calcium magnesium oxide (CaMgO2) (space group Pmmn) by r²SCAN → density 3.46 g/cm³, energy above competing phases 95 meV/atom, cohesive energy 5.37 eV/atom
PbB2O4 (space group Ama2) by HSE → computed least direct gap 5.51 eV, computed band gap with spin-orbit coupling 4.97 eV
Ca3Pd12Ag (space group Im-3m), compare: mixture by BEEF-vdW → formation energy in BEEF-vdW -0.408 eV per atom, spread of the formation energy over BEEF-vdW's ensemble 0.117 eV per atom, spread of the energy above the mixture of its competing phases 62 meV per atom, share of the ensemble in which it lies below the mixture of its competing phases 36 %
Ra2Ba2O7 (001) (space group P4/nmm) by r²SCAN → semilocal ionisation energy 3.68 eV, semilocal electron affinity 1.48 eV
lithium niobium selenide (Li3NbSe4) (space group Pna21) by the study of doping limits (r²SCAN+rVV10, against HSE06's band edges) → p-type doping limit above the valence-band top 1.20 eV, n-type doping limit below the conduction-band bottom 0.78 eV, lower doping limit 0.78 eV
BiSnCo2VTi (100) (space group P-4m2), non-spin-polarized by r²SCAN (remark: may be polar) → surface energy 1.85 J/m²
calcium lanthanum aluminum silicide (CaLaAlSi) (space group Amm2) by GGA-PBEsol → mean energy of a set of vacancies 1.89 eV
lithium magnesium aluminum telluride (LiMg2AlTe4) (space group I-42m) by HSE → computed least direct gap 3.32 eV, computed band gap with spin-orbit coupling 3.06 eV
NaTeO3 (space group P21/c), substitutional Sb impurity at the Te site by the study of a defect (r²SCAN+rVV10, against HSE06's band edges) → dopant's formation energy in mid-gap -0.17 eV
tantalum niobium boride (TaNb2B4) (space group Immm), (101) surface plane by r²SCAN → surface energy 2.90 J/m²
NaB3O5 (space group Pna21), (110) surface by band alignment in G0W0 (on r²SCAN's bands) (remark: about 0.5 eV less on a face of like energy; a learned potential puts a cut that couldn't be used 0.20 J/m² lower) → ionisation energy by G0W0 at the most stable face 9.77 eV, electron affinity by G0W0 0.01 eV
NiIn8Se6 (space group Pnnm) by r²SCAN+rVV10 → net moment 0.00 μB per atom
intermetallic V4RuPt7 (011) (space group Cmm2) by LDA → surface energy 2.71 J/m²
lanthanum gallium telluride (LaGa3Te6) (space group C2/c) by r²SCAN+rVV10 → energy of formation -0.74 eV per atom
CsTlZnB2O5 (space group P1) by HSE → computed least direct gap 4.90 eV
iron boride (FeB3) (space group P21/m) by r²SCAN → density 5.08 g/cm³, energy above competing phases 36 meV/atom, cohesive energy 5.91 eV/atom, states at Fermi level 0.04 per eV per atom
IrPt3Si2 (space group I-42d), (103) surface by r²SCAN → surface energy 2.15 J/m²
lithium magnesium tin phosphide (Li2Mg3SnP4) (space group P-42m) by HSE → computed band gap 1.67 eV
epsilon-Cu3Sb (space group Pmmn) by GGA-PBEsol → bulk modulus 108 GPa
titanium tantalum vanadium oxide (TiTaVO6) (space group P42nm) by r²SCAN+U → energy of formation -3.07 eV per atom
Ag3Hg2Al3Te8 (space group P-4) by HSE → computed least direct gap 1.37 eV
lanthanum bismuth telluride (La4Bi2Te3) (space group P-3m1) by r²SCAN+D4 → bulk modulus 27 GPa
GeSeS (space group P21/c) by r²SCAN+rVV10 → computed band gap 1.96 eV
lanthanum gallium oxide (La4Ga6O15) (space group Ima2) by G₀W₀@r²SCAN → computed band gap by G0W0 5.30 eV
lithium copper oxide (LiCu4O5) (space group I4/m) by GGA-PBEsol → bulk modulus 162 GPa
Ca6GeO8 (space group Fm-3m), (211) surface by r²SCAN → surface energy 1.40 J/m²
intermetallic Ce2Ni4Al3 (010) (space group Cmce), non-spin-polarized by r²SCAN → surface energy 1.42 J/m²
hafnium beryllium lead telluride (Hf2Be2PbTe2) (space group Cmmm) by r²SCAN+rVV10 → density 9.75 g/cm³, energy above competing phases 101 meV/atom, cohesive energy 4.65 eV/atom, states at Fermi level 0.45 per eV per atom
TcBi3BaNa2O13 (space group P-3) by vdW-DF-cx → density 5.92 g/cm³, energy above competing phases 26 meV/atom
cesium lead sulfide (Cs2PbS3) (space group C2/m) by r²SCAN → net moment 0.00 μB per atom
Na2CaMn2GeV2O12 (space group I41/acd) by r²SCAN → volume 11.6 Å³ per atom
vacancy-ordered double perovskite PtRb2I6 by HSE → computed band gap 0.98 eV [experiment: optical gap 1.33 eV (powder)]